With vdW-DF3-opt2, we obtain for EuKPSe4 (space group P21/m, monoclinic) a volume of 28 Å³/atom. Measurements on it find a volume of 29.30 Å³/atom (173 K, diffraction).
With PBE+D3, we obtain for Ru2VSi (space group Fm-3m) a lattice constant a of 5.872 Å.
Calculations on thallium arsenic selenide (Tl3AsSe3) (space group R3m, rhombohedral) with PBE0 yield an isotropic shear modulus of 4.10 GPa, an isotropic Young's modulus of 11.2 GPa, an isotropic Poisson's ratio of 0.369, an elastic constant C11 of 20.2 GPa, an elastic constant C12 of 11.2 GPa and an elastic constant C13 of 11.8 GPa. As measured, Tl3AsSe3 (R3m) has a C11 of 33.9 GPa (acoustic velocity).
With MS2, we obtain for Y3Ga5O12 (space group Ia-3d) a bulk modulus of 171 GPa. In the lab, it shows a bulk modulus of 175 GPa (garnet, single crystal, from measured elastic constants, Brillouin scattering).
Calculations on spinel mercury chromium sulfide with r2SCAN+D4 yield a magnetic moment of 0.9 μB/atom. In the lab, it shows a saturation moment per atom of 0.8571 μB (2 K, SQUID magnetometry).
With HSE06+D3, we obtain for CsSCN (space group Pnma) a formation energy of -0.5 eV/atom. As measured, CsSCN (Pnma) has a formation enthalpy of -50 kcal/mol (298 K, thiocyanate).
With rVV10, we obtain for alpha-manganese arsenide a volume of 16 Å³/atom. Experimentally, MnAs (Pnma) has a volume of 16.73 Å³/atom (diffraction).
With AM05, we obtain for iridium trisilicide (IrSi3) (space group P63mc, hexagonal) a volume of 15 Å³/atom. Measurements on it find a volume of 13.57 Å³/atom (diffraction).
With HSE06, we obtain for corundum-type titanium sesquioxide (space group R-3c, rhombohedral) a calculated band gap of 1.7 eV. Experimentally, it has a band gap of 0.2 eV (corundum, 298 K).
Calculations on orthorhombic silicon phosphide (space group Cmc21, orthorhombic) with LDA yield a formation energy of -0.1 eV/atom. Measurements on SiP (Cmc21) find a formation enthalpy of -61.9 kJ/mol (298 K).
With r2SCAN+D4, we obtain for cubic MnKCs2F6 a bulk modulus of 40 GPa.
Calculations on VPbO3Cl (space group Pnma, orthorhombic) (r2SCAN+rVV10 optimized structure) with r2SCAN0 yield a calculated band gap of 4.1 eV. Measurements on it find a band gap of 2.25 eV (powder, diffuse reflectance).
With LDA, we obtain for α-KHF2 (space group I4/mcm) a formation energy of -2.5 eV/atom. Experimentally, it has a formation enthalpy of -219.98 kcal/mol (298 K).
Calculations on rock-salt ThC (space group Fm-3m) with LAK yield a formation energy of -0.4 eV/atom. Experiment gives it a formation enthalpy of -29.6 kcal/mol (298.15 K, combustion calorimetry).
With rVV10, we obtain for 3C-silicon carbide (remark: without LO-TO splitting) a highest zone-center phonon of 764 cm-1. In the lab, SiC (F-43m) shows a highest zone-centre phonon of 797.5 cm⁻¹ (3C (zinc blende), 292 K, FTIR reflectance).
Calculations on K2Sn2S5 (space group C2/c) with RPBE yield a volume of 30 Å³/atom.
Calculations on A15 Ti3Ir (space group Pm-3n) with vdW-DF2 yield a volume of 17 Å³/atom. Experiment gives it a volume of 15.64 Å³/atom (diffraction).
Calculations on ZnBr2 (space group I41/acd) with HSE06 (remark: it relaxed far from the starting structure) yield a lattice constant a of 12.669 Å and a lattice constant c of 21.363 Å. In experiments on ZnBr2 (I41/acd), a = 11.389, c = 21.773 Å (diffraction).
Calculations on yttrium aluminum garnet (Y3Al5O12) with r2SCAN0 yield an isotropic shear modulus of 120 GPa, an isotropic Young's modulus of 299 GPa, an isotropic Poisson's ratio of 0.247, an elastic constant C11 of 355 GPa, an elastic constant C12 of 118 GPa and an elastic constant C13 of 118 GPa. As measured, it has a shear modulus of 115.7 GPa (ceramic), a Young's modulus of 280 GPa (garnet, cubic), a Poisson's ratio of 0.25 (single crystal), a C11 of 332 GPa (garnet, single crystal) and a C12 of 106.4 GPa (single crystal).
With HSE06+D3, we obtain for Pb2Pd (space group I4/mcm, tetragonal) a volume of 22 Å³/atom. Measurements on it find a volume of 22.95 Å³/atom (diffraction).
Calculations on alpha-cobalt diiodide with PBEsol yield a volume of 26 Å³/atom.
With r2SCAN+rVV10, we obtain for 2H-molybdenum diselenide (space group P63/mmc, hexagonal) a volume of 21 Å³/atom.
With revTPSS, we obtain for SmK3As2S8 (space group C2/c, monoclinic) a formation energy of -1.0 eV/atom.
With HSEsol, we obtain for cubic strontium chloride a highest phonon at Γ with LO-TO splitting of 231 cm⁻¹ and a LO phonon at Γ of 231 cm⁻¹. As measured, it has a zone-centre LO phonon of 228 cm⁻¹ (fluorite, single crystal, infrared).
Calculations on inverse spinel iron orthotitanate (space group Imma, orthorhombic) with HSE06+D3 (remark: D3 may have made this false) yield a formation energy of -2.3 eV/atom. Experimentally, Fe2TiO4 (spinel, Fd-3m) has a formation enthalpy of -1501.2 kJ/mol, or -2.2227 eV/atom (298 K).
With rVV10, we obtain for Bi7O5F11 (space group C2, monoclinic) a formation energy of -2.2 eV/atom.
Calculations on HgYCsSe3 (space group Cmcm, orthorhombic) with r2SCAN0 yield a lattice constant a of 4.263 Å, a lattice constant b of 16.101 Å and a lattice constant c of 11.096 Å. When it is measured, a = 4.223, b = 15.839, c = 10.997 Å (153 K, diffraction, on the paper's own axes).
Calculations on β-PbO2 (space group P42/mnm) with B3LYP yield a formation energy of -0.8 eV/atom. In experiments on PbO2 (P42/mnm), the formation enthalpy is -0.957 eV/atom (rutile, 298 K).
With LDA, we obtain for double perovskite AgTlCs2Br6 a formation energy of -1.0 eV/atom.
Calculations on beta-AuTi3 (space group Pm-3n, cubic) with AM05 yield a lattice constant a of 5.036 Å. Experimentally, AuTi3 (Pm-3n) has a = 5.1 Å (cP8).
Calculations on ZnEuGeS4 (space group Fddd, orthorhombic) with r2SCAN yield a lattice constant a of 12.191 Å, a lattice constant b of 20.428 Å and a lattice constant c of 20.531 Å. In the lab, it shows a = 12.234, b = 20.398, c = 20.682 Å (296 K, diffraction, on the paper's own axes).
Calculations on rutile magnesium fluoride (space group P42/mnm, tetragonal) with PBE0 yield a lattice constant a of 4.639 Å and a lattice constant c of 3.056 Å. Experiment gives it a = 4.62 Å (tP6).